crystal & symmetry & system & theory & remark & volume per atom [Å³/atom] & observed \\
\hline
In4P3Sb & P-43m & - & DFT-LDA & - & 26.7 & - \\
monoclinic CuSbS$_{4}$ & C2/c, monoclinic & - & HSE06+D3(BJ) & - & 23.8 & - \\
SrAlO3 & Pm-3m & - & r2SCAN meta-GGA & - & 10.9 & - \\
cubic Y$_{4}$NO$_{3}$ & Pm-3m, cubic & - & DFT (PBEsol) & - & 13.6 & - \\
rhombohedral LaFeO$_{3}$ & R-3c, rhombohedral & uniaxial strain ∥ [0001]: -1% & DFT (PBEsol) & doubtful & 11.1 & unstrained LaFeO3 (Pnma): volume 12.10 Å³/atom (50 K, diffraction) \\
Ba2RuRhGe2 & P-4m2 & +0.5% uniaxial strain along [100] & DFT (PBEsol) & - & 25.5 & - \\
tetragonal PdSe & P4$_{2}$/mmc, tetragonal & at a pressure of 3 GPa & vdW-DF2 & - & 24.0 & PdSe (P42/mbc) at ambient pressure: volume 19.50 Å³/atom (153 K, diffraction) \\
triclinic ordered PtI$_{0.5}$Br$_{1.5}$ & P1, triclinic & under biaxial strain of -3% in the (001) plane & DFT (PBEsol) & - & 28.0 & - \\
TiSi2-type TiGe$_{2}$ & - & under biaxial strain of -2% in the (100) plane & DFT-LDA & - & 14.8 & unstrained TiGe2 (Fddd): volume 15.97 Å³/atom (diffraction) \\
rhombohedral AgCuF$_{6}$ & R-3, rhombohedral & - & HISS & - & 12.8 & - \\
monoclinic ordered ZnSiP$_{0.5}$As$_{1.5}$ & C2, monoclinic & under biaxial strain of +3% in the (001) plane & PET-OMat-S (machine-learned potential) & - & 22.3 & - \\
monoclinic SbS$_{2}$ & C2/m, monoclinic & - & HSE06+D3(BJ) & - & 22.1 & - \\